DFT results

When trigonal Al6P2AsSb3 (space group P3m1, no. 156) (+1.5% (11-20) biaxial strain) is calculated with r2SCAN (remark: without LO-TO splitting), the highest Γ-point phonon frequency is 426 1/cm. When hexagonal SrMgAl4 (space group P6/mmm, no. 191) (-1% uniaxial deformation along [11-20]) is calculated with HSE06 (remark: without LO-TO splitting), the highest Γ-point phonon frequency is 346 1/cm. We ran HSE06 on monoclinic WO3 (space group P21/c) (+3% uniaxial strain along [010]) (remark: doubtful: the cells may differ in a second way, such as a distortion that only some of them made, so their differences needn't come from the stated change; without LO-TO splitting) and found that its highest Γ-point phonon frequency is 1112 1/cm. We ran PBEsol on wurtzite GaN (+3% (11-20) biaxial strain, out-of-plane dimension fixed) (remark: without LO-TO splitting) and found that its highest Γ-point phonon frequency is 621 1/cm. Experimentally, unstrained GaN (P63mc) has a highest zone-centre phonon of 692 cm⁻¹ (300 K, inelastic x-ray scattering). We ran PBEsol on tetragonal HfZrTi2As2 (space group I4mm, no. 107) (P = 10 GPa) (remark: without LO-TO splitting) and found that its highest Γ-point phonon frequency is 386 1/cm. When tetragonal Sc2HfInC (space group P4/mmm, no. 123) (+0.5% uniaxial deformation along [110]) is calculated with MACE-MPA-0 (machine-learned potential) (remark: without LO-TO splitting), the highest Γ-point phonon frequency is 380 1/cm. When trigonal CaScAu2Ga2 (space group P-3m1, no. 164) (P = 4 GPa) is calculated with r2SCAN (remark: without LO-TO splitting), the highest Γ-point phonon frequency is 239 1/cm. When NaAgAl2S4 (space group I-4) (+1% biaxial strain in the (001) plane) is calculated with HSE06 (remark: without LO-TO splitting), the highest Γ-point phonon frequency is 445 1/cm. When alpha-B is calculated with PBEsol (remark: without LO-TO splitting), the highest Γ-point phonon frequency is 1180 1/cm. When cubic NbOsBi (space group F-43m, no. 216) (at the lattice parameters of NbOsSb) is calculated with HSE12 (remark: without LO-TO splitting), the highest Γ-point phonon frequency is 212 1/cm. When rhombohedral Sr2SSe (space group R3m, no. 160) is calculated with r2SCAN (remark: without LO-TO splitting), the highest Γ-point phonon frequency is 226 1/cm. We ran PBEsol on monoclinic BaScAuTe3 (space group P21/m, no. 11) (remark: without LO-TO splitting) and found that its highest Γ-point phonon frequency is 231 1/cm. We ran LDA on tetragonal CsKH2I4 (space group I422, no. 97) (P = 2 GPa) (remark: without LO-TO splitting) and found that its highest Γ-point phonon frequency is 1034 1/cm. When orthorhombic Ag2CdSnSe2Te2 (space group Fmm2, no. 42) is calculated with PBEsol (remark: without LO-TO splitting), the highest Γ-point phonon frequency is 201 1/cm. When rhombohedral MgSc2SiO6 (space group R-3, no. 148) is calculated with r2SCAN+D3(BJ) (remark: without LO-TO splitting), the highest Γ-point phonon frequency is 775 1/cm. We ran LDA on Mg2Si (space group Fm-3m) (+1.2% uniaxial strain along [001]) (remark: without LO-TO splitting) and found that its highest Γ-point phonon frequency is 288 1/cm. Measurements on unstrained Mg2Si (Fm-3m) find a highest zone-centre phonon of 266.9 cm⁻¹ (300 K, infrared-active TO mode). We ran PBEsol on MgYCu4 (space group F-43m) (on the lattice of MgYCo4) (remark: without LO-TO splitting) and found that its highest Γ-point phonon frequency is 325 1/cm. We ran PBEsol on delafossite YCuO2 (space group R-3m, no. 166) (+2.4% (0001) biaxial strain) (remark: without LO-TO splitting) and found that its highest Γ-point phonon frequency is 667 1/cm. When tetragonal MgCdSe2 (space group P-4m2, no. 115) (+1.5% (100) biaxial strain) is calculated with r2SCAN (remark: without LO-TO splitting), the highest Γ-point phonon frequency is 312 1/cm. We ran PET-OMAD-S (machine-learned potential) on tetragonal Ti2Sn (space group I4/mmm, no. 139) (+3.6% [001]/[100] shear strain) (remark: without LO-TO splitting) and found that its highest Γ-point phonon frequency is 270 1/cm. We ran MACE-MPA-0 (machine-learned potential) on cubic MgPdCuGa (space group F-43m, no. 216) (remark: without LO-TO splitting) and found that its highest Γ-point phonon frequency is 258 1/cm. We ran r2SCAN on Sr2CoO3 (space group Immm) (on the lattice of Ca2CoO3) (remark: without LO-TO splitting) and found that its highest Γ-point phonon frequency is 703 1/cm. When rhombohedral NaLu2NbO6 (space group R3, no. 146) is calculated with PBEsol (remark: without LO-TO splitting), the highest Γ-point phonon frequency is 688 1/cm. We ran r2SCAN on Ruddlesden-Popper Ba2SnO4 (+1.6% (001) biaxial strain, out-of-plane dimension fixed) (remark: without LO-TO splitting) and found that its highest Γ-point phonon frequency is 547 1/cm.